DFT results

r2SCAN run on monoclinic ordered Y3In0.5Al0.5N4 [C2/m], uniaxial [100] strain of +0.75% finished: V/N = 13.7 Å³/atom
PBEsol run on TiNiSi2 [P4/mmm] finished: electronic density of states near the Fermi level (within about 0.2 eV) = 0.477 states/eV per atom
rSCAN run on rock-salt lead monoselenide [Fm-3m] finished: V/N = 29.4 Å³/atom; vs lab value: volume 28.71 Å³/atom (diffraction)
PBE run on B27 iron monoboride, under biaxial strain of +2.4% in the (001) plane, other dimensions fixed finished: total magnetic moment per atom = 0.61 μB per atom; vs lab value: unstrained FeB (beta-FeB type, Pnma): saturation moment per atom 0.55 μB (4 K, magnetometry)
AM05 run on KSnAs [P63mc] finished: V/N = 31.8 Å³/atom; vs lab value: volume 31.13 Å³/atom (diffraction)
PBE run on rhombohedral MnCdTe2 [R3m], uniaxial [11-20] strain of -0.75% (remark: not the ground state) finished: cell parameter along the c axis = 22.34 Å, calculated density = 5.159 g/cm^3, mean NN distance = 2.770 Å, shortest Te nearest-neighbour distance = 2.729 Å, maximum first-shell bond length around tellurium = 2.863 Å, average Poisson strain = 0.260 %
PBEsol run on CsLuS2 [P63/mmc], +1.5% biaxial strain in the (0001) plane finished: computed minimum direct band gap = 2.697 eV
rigid-ion Morse (force field) run on t-zirconium oxide, -3.6% equibiaxial strain in (110) (remark: doubtful) finished: energy relative to the unstrained structure = 72.23 meV atom⁻¹, average in-plane normal stress (+ tensile, − compressive) = -31.00 GPa
PBE+U run on SrPr2MnO5 [I4/mcm] finished: unit-cell parameter a = 6.824 Å, cell parameter along the c axis = 11.78 Å
EAM (force field) run on Co2PtNi2 [R3m] finished: Voigt–Reuss–Hill shear modulus = 60.59 GPa, Hill-averaged Young's modulus = 163.3 GPa, elastic constant C11 = 278.6 GPa, elastic constant C12 = 140.5 GPa, elastic constant C13 = 119.5 GPa, elastic constant C33 = 295.0 GPa
PBE run on MoCoSi [P-62m], -1.5% uniaxial strain along [11-20] finished: unit-cell parameter a = 6.014 Å, cell parameter along the c axis = 3.656 Å, calculated density = 8.026 g/cm^3, mean NN distance = 2.361 Å, shortest Mo nearest-neighbour distance = 2.487 Å, maximum first-shell bond length around molybdenum = 3.141 Å
PET-MAD-S 1.6 (machine-learned potential) run on tetragonal ordered In0.6Ga0.4P [I-4m2], uniaxial [100] strain of -1.2% finished: V/N = 23.3 Å³/atom
optB88-vdW run on cubic RuRb4S4 [P-43m] finished: electron effective mass = 1.09 mₑ
PBE run on orthorhombic ordered CsAuBr2.5Cl0.5 [Fmm2] finished: ΔEf = -1.01 eV atom⁻¹
LDA run on CuAu-ordered Ga0.5Al0.5N finished: computed energy band gap = 3.11 eV
PBE run on La2CrNiO6 [R-3] (remark: doubtful: it includes the strain energy of another functional's geometry) finished: ΔEf = -2.31 eV atom⁻¹